formula & space group & method & mean atomic volume [Å³ per atom] & observed \\
\hline
tetragonal BiOBr & P4/nmm & LDA & 20.0 & volume = 20.64 Å³/atom (diffraction) \\